When MgSc2Ga in Fm-3m, cubic is calculated with DFT (r2SCAN), the density of states within about 0.2 eV of the Fermi energy is 0.650 states/eV per atom, the mean Fermi velocity ⟨vF⟩ is 3.045 10⁵ m/s, the Drude ħω_p (rms average over x, y and z) is 3.030 eV and the ρ × λ (directional average) is 18.38 10⁻¹⁶ Ω m².

We ran HSEsol on Ti3SnC in Pm-3m, cubic and found that its density of states within about 0.2 eV of the Fermi energy is 0.515 states/eV per atom.

When C2SiGe3 in Imm2 is calculated with DFT (r2SCAN), the density of states within about 0.2 eV of the Fermi energy is 0.152 states/eV per atom.

We ran DFT (PBEsol) on Cu2CdPbS2Se2 in Fmm2, orthorhombic and found that its density of states within about 0.2 eV of the Fermi energy is 0.269 states/eV per atom, its Voigt–Reuss–Hill shear modulus is 18.72 GPa, its aggregate Young's modulus Y (VRH) is 51.11 GPa, its Poisson's ratio (Voigt–Reuss–Hill average) is 0.365, its longitudinal sound velocity vl (polycrystalline) is 3.829 km/s and its polycrystalline transverse sound velocity is 1.765 km/s.

When Ti2MoNi in Fm-3m, cubic (on the lattice of Ti2MoAl) is calculated with DFT (r2SCAN), the density of states within about 0.2 eV of the Fermi energy is 0.507 states/eV per atom, the mean Fermi velocity ⟨vF⟩ is 3.262 10⁵ m/s, the spin polarization P close to the Fermi level is 13.70 % and the highest spin moment of any atom is 0.297 μB.

When LaFe2Si in R-3m, rhombohedral is calculated with hybrid DFT (HSE06), the density of states within about 0.2 eV of the Fermi energy is 0.571 states/eV per atom, the spin polarization P close to the Fermi level is -51.95 % and the highest spin moment of any atom is 2.803 μB.

We ran DFT (r2SCAN) on Mg2PtRhCu4 in I4/mmm and found that its density of states within about 0.2 eV of the Fermi energy is 0.279 states/eV per atom.

When SrZn2Al2 in I4/mmm is calculated with DFT-LDA, the density of states within about 0.2 eV of the Fermi energy is 0.371 states/eV per atom.

When Ti4ZrN4 in I4/m, tetragonal is calculated with DFT (r2SCAN), the density of states within about 0.2 eV of the Fermi energy is 0.476 states/eV per atom, the Voigt–Reuss–Hill shear modulus is 140.0 GPa, the aggregate Young's modulus Y (VRH) is 352.1 GPa, the C11 is 446.5 GPa, the C12 is 123.8 GPa and the C13 is 146.8 GPa.

In experiments on CoPt (P4/mmm), the ordered moment is 1.7 μB (for Co, on a powder). When L10 CoPt (-2% uniaxial strain along [001]) is calculated with revTPSS, the density of states within about 0.2 eV of the Fermi energy is 0.963 states/eV per atom, the mean Fermi velocity ⟨vF⟩ is 4.111 10⁵ m/s, the spin polarization P close to the Fermi level is -59.68 %, the highest spin moment of any atom is 1.905 μB, the strain energy Es is 3.759 meV atom⁻¹ and the uniaxial stress σ (positive in tension) is -4.546 GPa.

We ran DFT (r2SCAN) on InGa2AsSb2 in P3m1, trigonal (-4.5% biaxial strain in the (10-10) plane, other dimensions held) and found that its density of states within about 0.2 eV of the Fermi energy is 0.039 states/eV per atom, its strain energy Es is 52.28 meV atom⁻¹ and its average in-plane stress (σxx + σyy)/2 (tensile > 0) is -7.126 GPa.

We ran r2SCAN+SOC on Sc3AuGa2AlGe2 in Amm2 and found that its density of states within about 0.2 eV of the Fermi energy is 0.421 states/eV per atom.

We ran AM05 on Ti6CuTe2 in P-62m, hexagonal (remark: doubtful: the average over energy may be far from the value at the Fermi level itself, and can even change the other way) and found that its density of states within about 0.2 eV of the Fermi energy is 0.713 states/eV per atom.

When TiTaZnC in R3m is calculated with DFT (PBEsol), the density of states within about 0.2 eV of the Fermi energy is 0.648 states/eV per atom, the mean Fermi velocity ⟨vF⟩ is 3.147 10⁵ m/s, the Voigt–Reuss–Hill shear modulus is 87.92 GPa, the aggregate Young's modulus Y (VRH) is 223.0 GPa, the C11 is 310.1 GPa and the C12 is 89.24 GPa.

When AlBr2I in P63/mmc is calculated with MGGAC, the density of states within about 0.2 eV of the Fermi energy is 0.748 states/eV per atom.

We ran SOGGA on YHfInGa in F-43m, cubic and found that its density of states within about 0.2 eV of the Fermi energy is 0.963 states/eV per atom and its mean Fermi velocity ⟨vF⟩ is 3.710 10⁵ m/s.

We ran HSE03 on WC-type MoP (-1.5% biaxial strain in the (11-20) plane) and found that its density of states within about 0.2 eV of the Fermi energy is 0.315 states/eV per atom, its mean Fermi velocity ⟨vF⟩ is 7.340 10⁵ m/s, its strain energy Es is 10.77 meV atom⁻¹ and its average in-plane stress (σxx + σyy)/2 (tensile > 0) is -8.191 GPa.

When LaAuZn2Si in Imm2, orthorhombic (on the lattice of LaAuZn2Ge) is calculated with r2SCAN-L, the density of states within about 0.2 eV of the Fermi energy is 0.361 states/eV per atom.

When Sr2PdPt in R3m is calculated with WC, the density of states within about 0.2 eV of the Fermi energy is 0.677 states/eV per atom, the mean Fermi velocity ⟨vF⟩ is 2.506 10⁵ m/s, the Voigt–Reuss–Hill shear modulus is 8.78 GPa, the aggregate Young's modulus Y (VRH) is 24.30 GPa, the C11 is 86.45 GPa and the C12 is 53.60 GPa.

When VWRuC in P-6m2, hexagonal is calculated with OFR2, the density of states within about 0.2 eV of the Fermi energy is 0.612 states/eV per atom.

We ran DFT (r2SCAN) on HfTi2AlB in P4/mmm, tetragonal and found that its density of states within about 0.2 eV of the Fermi energy is 0.538 states/eV per atom.

We ran DFT (PBEsol) on InGaNSb in Pmn21 and found that its density of states within about 0.2 eV of the Fermi energy is 0.188 states/eV per atom, its Voigt–Reuss–Hill shear modulus is 30.18 GPa, its aggregate Young's modulus Y (VRH) is 80.02 GPa, its Poisson's ratio (Voigt–Reuss–Hill average) is 0.326, its longitudinal sound velocity vl (polycrystalline) is 4.285 km/s and its polycrystalline transverse sound velocity is 2.179 km/s.

We ran hybrid DFT (HSE06) on LuPd2Sn in Fm-3m (+1.5% shear strain between [001] and [110]) and found that its density of states within about 0.2 eV of the Fermi energy is 0.344 states/eV per atom, its mean Fermi velocity ⟨vF⟩ is 7.300 10⁵ m/s, its strain energy Es is 0.289 meV atom⁻¹ and its τ is 0.521 GPa.

When Mg3Zr2Ru in P4/mmm, tetragonal is calculated with DFT (PBEsol), the density of states within about 0.2 eV of the Fermi energy is 0.934 states/eV per atom, the Drude ħω_p (rms average over x, y and z) is 4.071 eV, the ħω_p,ab is 4.701 eV, the bare c-axis plasma frequency ωp,c is 2.350 eV, the ρ × λ (directional average) is 11.91 10⁻¹⁶ Ω m² and the ρ0λ within the basal plane is 9.010 10⁻¹⁶ Ω m².

We ran WC on ScHfP2 in R-3m, rhombohedral and found that its density of states within about 0.2 eV of the Fermi energy is 0.359 states/eV per atom and its mean Fermi velocity ⟨vF⟩ is 6.720 10⁵ m/s.

We ran DFT (r2SCAN) on Au2AgZn in Pm, monoclinic and found that its density of states within about 0.2 eV of the Fermi energy is 0.269 states/eV per atom, its Drude ħω_p (rms average over x, y and z) is 7.750 eV and its ρ × λ (directional average) is 10.26 10⁻¹⁶ Ω m².

We ran DFT-LDA on ZrTi2Mo in P4/mmm and found that its density of states within about 0.2 eV of the Fermi energy is 1.548 states/eV per atom and its mean Fermi velocity ⟨vF⟩ is 3.136 10⁵ m/s.

We ran OFR2 on Ga2Al3PBi4 in R3m, rhombohedral and found that its density of states within about 0.2 eV of the Fermi energy is 0.046 states/eV per atom.

We ran hybrid DFT (HSE06) on MgZrPdCu in F-43m, cubic and found that its density of states within about 0.2 eV of the Fermi energy is 0.689 states/eV per atom and its mean Fermi velocity ⟨vF⟩ is 4.596 10⁵ m/s.

When HfZrSnTe6 in P3m1, trigonal is calculated with rev-vdW-DF2, the density of states within about 0.2 eV of the Fermi energy is 0.329 states/eV per atom.

When Mn6InGaC2 in Fm-3m is calculated with hybrid DFT (HSE06), the density of states within about 0.2 eV of the Fermi energy is 0.167 states/eV per atom, the spin polarization P close to the Fermi level is 30.12 % and the highest spin moment of any atom is 3.882 μB.

When CaScRh2 in P4/mmm, tetragonal is calculated with DFT-LDA (remark: doubtful), the density of states within about 0.2 eV of the Fermi energy is 0.394 states/eV per atom and the mean Fermi velocity ⟨vF⟩ is 6.371 10⁵ m/s.